Simulation summary

SnPbS2 (R-3m) / DFT (PBEsol) (remark: without LO-TO splitting) / highest zone-center phonon frequency 227 cm-1
Ga₂CuLiSe₄ (I4̄2m), uniaxial [100] strain of +1% / DFT (PBEsol) (remark: without LO-TO splitting) / highest zone-center phonon frequency 387 cm-1
Ga₃AlN₃As (Cm) / DFT (PBEsol) (remark: without LO-TO splitting) / highest zone-center phonon frequency 605 cm-1
SnScTe (P4/nmm), -0.5% equibiaxial strain in (001) / DFT (PBEsol) (remark: without LO-TO splitting) / highest zone-center phonon frequency 200 cm-1
Fe₄YMg (F4̄3m) / HSE12s (remark: doubtful; without LO-TO splitting) / highest zone-center phonon frequency 233 cm-1
Ga₃AsBi₂ (P3m1) / DFT (PBEsol) (remark: without LO-TO splitting) / highest zone-center phonon frequency 233 cm-1
Sn₃Pb₃S₄Se₂ (P3m1), uniaxial [0001] strain of +1% / N12 (remark: doubtful: the differences between the cells may be largely numerical noise or rounding; without LO-TO splitting) / highest zone-center phonon frequency 230 cm-1
boron nitride (F4̄3m), [110]–[001] shear strain: +0.75% / DFT (LDA) (remark: without LO-TO splitting) / highest zone-center phonon frequency 1087 cm-1; vs measured: unstrained BN (F-43m): highest zone-centre phonon = 1054 cm⁻¹
Ga₂InAlN₂As₂ (Pm) / PET-OMat-S (machine-learned potential) (remark: without LO-TO splitting) / highest zone-center phonon frequency 557 cm-1
Pb3Bi2S6 (R-3m) / r2SCAN+rVV10 (remark: without LO-TO splitting) / highest zone-center phonon frequency 252 cm-1
Ge₂STeSe₂ (Cm) / r2SCAN+D3(BJ) (remark: without LO-TO splitting) / highest zone-center phonon frequency 396 cm-1
Al₂AgCuSe₂Te₂ (P1) / DFT (r2SCAN) (remark: without LO-TO splitting) / highest zone-center phonon frequency 351 cm-1
InCo₂Ti (Fm3̄m), with the lattice vectors of HfCo₂In / DFT (PBEsol) (remark: without LO-TO splitting) / highest zone-center phonon frequency 196 cm-1
yttrium pentaphosphide (P2₁/m), uniaxial ε_[010] = +1.6%, ε⊥ = 0 / DFT (PBEsol) (remark: without LO-TO splitting) / highest zone-center phonon frequency 486 cm-1
InGaSSe (P63mc) / r2SCAN+D3(BJ) (remark: without LO-TO splitting) / highest zone-center phonon frequency 312 cm-1
Cu5SnSb (P4/mmm) / DFT (PBEsol) (remark: without LO-TO splitting) / highest zone-center phonon frequency 204 cm-1
HgTi (P4/nmm) / DFT (r2SCAN) (remark: without LO-TO splitting) / highest zone-center phonon frequency 252 cm-1
Ba₂GeS₄ (P2₁/m) / PET-OMat-S (machine-learned potential) (remark: without LO-TO splitting) / highest zone-center phonon frequency 385 cm-1
Zn₃Rh₂La (P6/mmm) / HISS (remark: without LO-TO splitting) / highest zone-center phonon frequency 238 cm-1
B1 indium monoselenide, +1.5% equibiaxial strain in (001) / PET-OMAD-S (machine-learned potential) (remark: without LO-TO splitting) / highest zone-center phonon frequency 118 cm-1; vs measured: unstrained InSe (gamma (layered), R3m): highest zone-centre phonon = 227 cm⁻¹ (Raman)
Co₂CaGe₂ (I4/mmm) / hybrid DFT (HSE06) (remark: without LO-TO splitting) / highest zone-center phonon frequency 315 cm-1
Pb₃Au₆Nb₂Ta (Cmmm) / DFT (PBEsol) (remark: without LO-TO splitting) / highest zone-center phonon frequency 195 cm-1
Ta2SiGe (Amm2) / PET-OMAD-S (machine-learned potential) (remark: without LO-TO splitting) / highest zone-center phonon frequency 372 cm-1
SrMgIn4Pd2 (Immm) / DFT (r2SCAN) (remark: without LO-TO splitting) / highest zone-center phonon frequency 332 cm-1